{"compound": "Ti4FePd3", "space_group": "P4/mmm, no. 123", "method": "EAM (force field)", "bulk modulus B_0 [GPa]": 124}
{"compound": "Mn3Cu11", "space_group": "C2/m", "method": "GGA-PBEsol", "mean distance between the copper site and the 12 closest atoms [Å]": 2.552}
{"compound": "PbFe2F6", "space_group": "P-31m, no. 162", "method": "GGA-PBEsol", "atomic volume [Å^3/atom]": 14.5}
{"compound": "SrB2PbO6", "space_group": "R-3, no. 148", "method": "BEEF-vdW", "formation enthalpy [eV per atom]": -2.22}
{"compound": "SeO2Cl2", "space_group": "Fdd2, no. 43", "method": "HSE06+D3", "remark": "doubtful: it relaxed to a cell whose proportions differ from the given one's by over 8%", "calculated smallest valence-to-conduction band gap at the same k-point [eV]": 4.376, "m_h* (harmonic average over directions) [m₀]": 4.413}
{"compound": "Rh2CoNiAl4", "space_group": "P4mm, no. 99", "method": "HSE06 hybrid DFT", "atomic volume [Å^3/atom]": 12.5}
{"compound": "BaLi2SiS3Se", "space_group": "P1, no. 1", "method": "r2SCAN meta-GGA", "median energy of optical excitations [eV]": 7.033}
{"compound": "SrCd3Al2", "space_group": "P6/mmm", "system": "on the lattice of SrAg3Al2", "method": "SevenNet-0 (machine-learned potential)", "bulk modulus B_0 [GPa]": 94}
{"compound": "C16H24Cl2N2O4", "space_group": "P-1, no. 2", "system": "(001) in-plane biaxial strain of -2%", "method": "HISS", "calculated smallest valence-to-conduction band gap at the same k-point [eV]": 2.962}
{"compound": "Ta2W3Ni", "space_group": "C2, no. 5", "system": "under 8 GPa pressure", "method": "SevenNet-l3i5 (machine-learned potential)", "atomic volume [Å^3/atom]": 15.6}
{"compound": "Ga2HfO5", "space_group": "Cmcm, no. 63", "method": "SevenNet-l3i5 (machine-learned potential)", "shear modulus (VRH average) [GPa]": 57.87, "E_VRH [GPa]": 153.3, "Poisson's ratio (Voigt–Reuss–Hill average)": 0.324, "aggregate compressional wave velocity V_P [km/s]": 5.775, "aggregate shear-wave velocity V_S [km/s]": 2.946, "Θ_D (elastic) [K]": 424.7}
{"compound": "Sn7STe6", "space_group": "C2/m, no. 12", "method": "r2SCAN meta-GGA", "mean distance between the tin site and the 6 closest atoms [Å]": 3.152}
{"compound": "AgGaSO", "space_group": "C2, no. 5", "method": "TASK", "remark": "doubtful: a label or description may not fit the structure that was computed", "threshold energy for strong absorption (10 per micrometer) [eV]": 3.655, "reflectance R at λ = 589 nm [%]": 16.00, "index of refraction n for 589 nm light": 2.333, "imaginary refractive index (589 nm)": 0.038, "index of refraction n for 193 nm light": 2.238, "imaginary refractive index (193 nm)": 0.993}
{"compound": "Cu4Cl2IBr", "space_group": "I-4", "method": "r2SCAN meta-GGA", "m_h* (harmonic average over directions) [m₀]": 0.777}
{"compound": "Mg2Zr2NiPdIn2", "space_group": "P-4m2, no. 115", "method": "GGA-PBEsol", "mean density of states in a window of roughly ±0.2 eV centred on E_F [states/eV per atom]": 0.422}
{"compound": "W10O29", "space_group": "P2/m", "expt.": "volume = 13.67 Å³/atom (diffraction)", "method": "PET-OMat-S (machine-learned potential)", "atomic volume [Å^3/atom]": 14.4}
{"compound": "C6H11NS5", "space_group": "P1, no. 1", "method": "r2SCAN+D3(BJ)", "remark": "doubtful", "CBM effective mass [m₀]": 3.05}
{"compound": "manganese aluminum boride MAB phase", "space_group": "Cmmm, no. 65", "system": "(001) in-plane biaxial strain of +2.4%", "expt.": "unstrained Mn2AlB2 (Cmmm): band gap = 0 eV (metallic, no gap)", "method": "HSE06 hybrid DFT", "calculated VBM–CBM gap [eV]": 0.00}
{"compound": "RuPt", "space_group": "P4/mmm, no. 123", "system": "sheared by +1.12% between the [001] and [100] axes", "method": "HSE06 hybrid DFT", "calculated VBM–CBM gap [eV]": 0.00}
{"compound": "Ga3Al2N4Sb", "space_group": "Cm, no. 8", "system": "(001) in-plane biaxial strain of +2%", "method": "GGA-PBEsol", "longest N–X distance (X = first-shell neighbor) [Å]": 2.043, "relative change in the (001) interplanar spacing [%]": -2.182}
{"compound": "HfTi3MoS10", "space_group": "P3m1, no. 156", "method": "PET-OMat-S (machine-learned potential)", "remark": "doubtful: it includes the strain energy of another functional's geometry", "formation enthalpy [eV per atom]": -1.16}
{"compound": "V4ZrC4", "space_group": "I4/m, no. 87", "method": "PET-MAD-S 1.6 (machine-learned potential)", "softest optical mode frequency at q = 0 (negative if unstable) [1/cm]": 132.0}
{"compound": "Hg2Cd3S3Se2", "space_group": "R3m, no. 160", "method": "PET-OMat-S (machine-learned potential)", "shear modulus (VRH average) [GPa]": 16.29, "E_VRH [GPa]": 43.85, "single-crystal elastic constant C11 [GPa]": 74.20, "single-crystal elastic constant C12 [GPa]": 36.31, "single-crystal elastic constant C13 [GPa]": 31.50, "single-crystal elastic constant C33 [GPa]": 80.90}
{"compound": "TiMnFePt", "space_group": "Pmmm, no. 47", "method": "r2SCAN meta-GGA", "remark": "doubtful", "mean density of states in a window of roughly ±0.2 eV centred on E_F [states/eV per atom]": 0.552, "mean Fermi speed [10⁵ m/s]": 3.075, "DOS spin polarization near E_F [%]": -75.33, "largest on-site spin moment [μ_B]": 3.624}
{"compound": "Sn2Ge2SeSTe2", "space_group": "Pm, no. 6", "system": "under 2 GPa pressure", "method": "GGA-PBEsol", "atomic volume [Å^3/atom]": 24.6}
{"compound": "Sn4GeSi3", "space_group": "Cm, no. 8", "system": "(001) in-plane biaxial strain of +1.6%", "method": "SevenNet-0 (machine-learned potential)", "energy relative to the unstrained structure [meV per atom]": 2.499, "average of the two in-plane principal stresses (tension taken as positive) [GPa]": 0.915}
{"compound": "Ba2Fe2OSe2Br2", "space_group": "I4/mmm, no. 139", "method": "HSE06 hybrid DFT", "largest on-site spin moment [μ_B]": 3.626}
{"compound": "NaCuGa2Te4", "space_group": "I-42m", "method": "TASK", "CBM effective mass [m₀]": 0.13}
{"compound": "TeAsI", "space_group": "P3m1", "method": "DFT-LDA", "remark": "doubtful: it includes the strain energy of another functional's geometry", "formation enthalpy [eV per atom]": -0.30}
{"compound": "B4AlP3As2", "space_group": "Imm2, no. 44", "method": "GGA-PBEsol", "CBM effective mass [m₀]": 0.47}
{"compound": "LiNbS3", "space_group": "R-3, no. 148", "method": "GGA-PBEsol", "m_h* (harmonic average over directions) [m₀]": 0.772, "shear modulus (VRH average) [GPa]": 24.46, "E_VRH [GPa]": 61.29, "single-crystal elastic constant C11 [GPa]": 87.34, "single-crystal elastic constant C12 [GPa]": 27.55}
{"compound": "SrCdSSe", "space_group": "R3m, no. 160", "method": "r2SCAN meta-GGA", "softest optical mode frequency at q = 0 (negative if unstable) [1/cm]": 74.04}